DFT results

Crystal  Space group  System  Functional  Remark  Result  observed
tetragonal Cu₃AsSe₄  #121  -  HSE06  -  calculated E_gap 0.0 eV  band gap 0.88 eV (298 K)
tetragonal BaPbHfNbO₆  #131  -  PBEsol  doubtful: the average over energy may be far from the value at the Fermi level itself, and can even change the other way  mean density of states in a window of roughly ±0.4 eV centred on EF 0.293 states/eV per atom  -
rhombohedral Ag₈In₃Sn  #160  +2% strain applied along the [0001] axis  HSE12  -  volume per atom 21 Å3/atom  -
orthorhombic Co₅AgAl₆  #65  -  PBEsol  -  optical reflectance for 589 nm light 44.65 %; RI at 589 nm 2.365; optical constant k at λ = 589 nm 2.402; RI at 193 nm 1.905; optical constant k at λ = 193 nm 2.491  -
tetragonal ordered Mg₀.₆Hg₀.₄S  #119  -  mTASK  -  hole eff. mass (directional harmonic avg.) 0.785 mₑ  -
ZnTe  F-43m  +3.38% shear strain between [110] and [001]  PBEsol+D3(BJ)  -  CBM effective mass 0.09 mₑ  unstrained ZnTe (F-43m): electron mass 0.12 m_e (weighted average over directions)
Pd2PtSn4  C2/m  -  MACE-MPA-0 (machine-learned potential)  -  incompressibility 76 GPa  -
monoclinic Al₂SeSCl₂  #6  -  QSGW  -  calculated E_gap 6.3 eV  -
orthorhombic TaFe₂B₄  #71  -  PBEsol  -  ΔHf -0.6 eV atom⁻¹  -
orthorhombic Sn  #63  under biaxial strain of +3% in the (001) plane, other dimensions fixed  HSE06  -  calculated minimum vertical band gap 0.340 eV; strain energy 19.82 meV atom⁻¹; average in-plane stress (σxx + σyy)/2 (tensile > 0) 2.595 GPa  unstrained Sn (α, Fd-3m): band gap 0.0 eV (0 K)
monoclinic Cs₂BaZn₂Se₄  #12  -  PBEsol  -  polycrystalline shear modulus in the Voigt-Reuss-Hill approximation 12.59 GPa; Hill-averaged Young's modulus 30.97 GPa; Poisson's ratio (Voigt–Reuss–Hill average) 0.230; longitudinal acoustic velocity (polycrystalline average) 2.709 km s⁻¹; polycrystalline shear wave velocity 1.605 km s⁻¹  -
3R-CaSi₂  #166  -  PBEsol  -  mean density of states in a window of roughly ±0.2 eV centred on EF 0.286 states/eV per atom; Fermi velocity averaged over the Fermi surface 4.051 10⁵ m/s; polycrystalline shear modulus in the Voigt-Reuss-Hill approximation 48.02 GPa; Hill-averaged Young's modulus 115.7 GPa; C11 134.2 GPa; C12 41.00 GPa  -
rhombohedral TiPt  #166  -  HSE06  doubtful: it includes the strain energy of another functional's geometry  ΔHf -0.7 eV atom⁻¹  -
monoclinic Fe₂Pd₈Ni  #12  -  MACE-MPA-0 (machine-learned potential)  without LO-TO splitting  highest Γ-point phonon frequency 211 cm^-1  -
tetragonal SiTe₂  #140  -  HSEsol  -  calculated E_gap 0.9 eV  -
PtNi3Cu2  P-3m1  -  r²SCAN  -  net magnetization 0.4 μ_B/atom  -
triclinic C₆H₁₂As₂O₈  #2  -  rVV10  -  volume per atom 11 Å3/atom  -
orthorhombic PbMgSe₂  #26  -  HSE06  -  ΔHf -0.9 eV atom⁻¹  -
monoclinic Co₄PtNi₅  #12  -  r²SCAN  -  calculated E_gap 0.0 eV  -
ZrTiIr6  Fm-3m  -  TM  -  mean density of states in a window of roughly ±0.2 eV centred on EF 0.717 states/eV per atom  -
tetragonal YbNbO₄  #141  -  HSE06  4f levels left out  calculated E_gap 5.7 eV  YbNbO4 (C2/c): optical gap 4.9 eV (from a fit with excitons, not a Tauc plot, at room temperature, by diffuse reflectance, on a powder)
hexagonal Co₄PdCu  #174  -  HSE06  -  mean density of states in a window of roughly ±0.2 eV centred on EF 0.363 states/eV per atom; spin polarisation of the electronic states near the Fermi level -36.80 %; largest local spin magnetic moment μ_spin 2.182 μ_B  -
rhombohedral CS₁₄  #166  at 8 GPa  r2SCAN+rVV10  -  calculated E_gap 2.2 eV  -
monoclinic HfTaTi₂O₈  #12  -  PET-OMat-S (machine-learned potential)  -  incompressibility 205 GPa  -